Computed values

We ran TPSSh on GaVO₄ (#13) (with the lattice vectors of InVO₄) and found that its calculated minimum vertical band gap is 2.473 eV.
Experimentally, In0.5Ga0.5N (alloy, wurtzite, P63mc) has a band gap of 1.75 eV (film, 295 K, optical absorption). When ordered In₀.₅Ga₀.₅N (#156) (at 6 gigapascals) is calculated with B1WC, the calculated minimum vertical band gap is 1.601 eV.
We ran AM05 on MgHgTe2 (I-42d) and found that its calculated minimum vertical band gap is 0.788 eV.
We ran HSE06+D3 on CuC₂N₃ (#63) and found that its calculated minimum vertical band gap is 4.087 eV.
When CaSbO2Cl (P21/m) (-1% biaxial strain in the (001) plane) is calculated with GW (G0W0@HSE06), the calculated minimum vertical band gap is 5.895 eV.
We ran vdW-DF3-opt1 on Ca₂PdO₄ (#65) and found that its calculated minimum vertical band gap is 1.321 eV.
We ran LC-ωPBE on Ag₂HgSiTe₄ (#31) and found that its calculated minimum vertical band gap is 5.147 eV.
When SrO2 (Immm) (at 5 GPa) is calculated with DD-r2SCANH, the calculated minimum vertical band gap is 6.189 eV.
When InGa4AlNP5 (Cm) is calculated with LC-ωPBE+SOC, the calculated minimum vertical band gap is 5.481 eV.
We ran mTASK on In₃BP₂As₂ (#38) and found that its calculated minimum vertical band gap is 0.279 eV.
When Ti₃N₄ (#12) is calculated with HSEsol, the calculated minimum vertical band gap is 1.234 eV.
When CsTiO₆I (#149) ((0001) biaxial strain, ε = -1%) is calculated with WC, the calculated minimum vertical band gap is 2.096 eV.
When Pb₂Hg₂ZnS₅ (#119) is calculated with PBE0, the calculated minimum vertical band gap is 2.225 eV.
When CsRbAg₂BrCl₃ (#8) is calculated with M11, the calculated minimum vertical band gap is 8.693 eV.
When Al5AsSb4 (R3m) (-1.6% biaxial strain in the (0001) plane) is calculated with SCAN, the calculated minimum vertical band gap is 0.783 eV.
We ran M06-2X on wurtzite-derived Mg₂PN₃ and found that its calculated minimum vertical band gap is 8.491 eV.